Computed values

Mg3Pt6Co2Ni (space group C2/m); HSE (remark: doubtful: the cell isn't fully relaxed); density of states within about 0.4 eV of the Fermi energy 0.255 states/eV per atom; spin polarisation near the Fermi level -17.80 %; maximum site-projected spin moment 2.572 μ_B; mixing enthalpy with respect to Cmmm MgPt2Ni and Cmmm MgPt2Co -7.040 meV/atom
Be2SnSiP4 (space group I-4), +3% biaxial strain in the (001) plane; HSE; calculated Eg 1.75 eV
SiP (silicon monophosphide) (space group P-3m1); HSE06+D3(BJ); calculated Eg 1.02 eV; vs experiment: SiP (Cmc21): band gap 1.71 eV
SrMgLa2 (space group Fm-3m); MS-PBEl; density of states within about 0.2 eV of the Fermi energy 0.981 states/eV per atom; average Fermi velocity 3.491 10⁵ m/s
TaAu3Zn2 (space group P4/mmm), on the lattice of TaCu3Zn2; r²SCAN; phonon-induced electrical resistivity parallel to the basal plane at 300 K 4.968 μΩ·cm; c-axis ρe-ph at 300 K 9.947 μΩ·cm; electron-phonon coupling strength λ 0.280; average distance an electron travels between collisions at 300 K 17.04 nm
BaO3 (space group Aea2), pressure: 7.5 GPa; HSE; calculated Eg 4.95 eV
VPtS2Se2 (space group P3m1); r2SCAN+D3(BJ); formation energy from the elements -0.68 eV atom⁻¹
NbCo3Al2 (space group P4/mmm), at 5 GPa; v2-sregTM; density of states within about 0.2 eV of the Fermi energy 0.474 states/eV per atom
HfScB4 (space group P6/mmm); HSE; compression modulus 228 GPa
SrAl2O4 (space group C2); GGA-PBEsol (remark: without LO-TO splitting); highest phonon wavenumber at q = 0 (without LO–TO splitting) 896 cm⁻¹
B1 lead sulphide, ε_biax = +2% in the (111) plane, all other strains zero; GGA-PBEsol; calculated Eg (direct) 0.319 eV; vs experiment: unstrained PbS (rocksalt, Fm-3m): smallest direct gap 0.41 eV (300 K, direct)
GaBP2 (space group P-4m2), ε_biax = +2.4% in the (110) plane, all other strains zero; PBE0; calculated Eg (direct) 2.186 eV